CaIrP in P-6m2 by DFT (PBEsol) (remark: without LO-TO splitting) => highest optical phonon frequency at Γ 380 cm⁻¹
TaAuCuZn in F-43m by r2SCAN+SOC => average DOS within approximately ±0.2 eV of the Fermi level 0.402 states/eV per atom, Fermi-surface average of vF 4.840 10⁵ m/s
CaSb2SnO6 in R3 by r2SCANh => computed energy gap 4.27 eV
rock salt zirconium(III) nitride in Fm-3m, -1.6% (111) biaxial strain by MACE-MPA-0 (machine-learned potential) => cell volume per atom 12.0 A^3/atom; vs experimental value: unstrained ZrN (Fm-3m): volume = 11.99 Å³/atom (diffraction)
BaMgAg2Si in I-4m2 by PET-MAD-S 1.6 (machine-learned potential) => cell volume per atom 23.7 A^3/atom
Sc4InGaN6 in C2/m by PET-OMat-S (machine-learned potential) => cell volume per atom 11.5 A^3/atom
SiGe2 in Pnnm by r2SCAN meta-GGA => average DOS within approximately ±0.2 eV of the Fermi level 0.299 states/eV per atom
Pb2CaS3 in P-3m1 by DFT-LDA => cell volume per atom 23.9 A^3/atom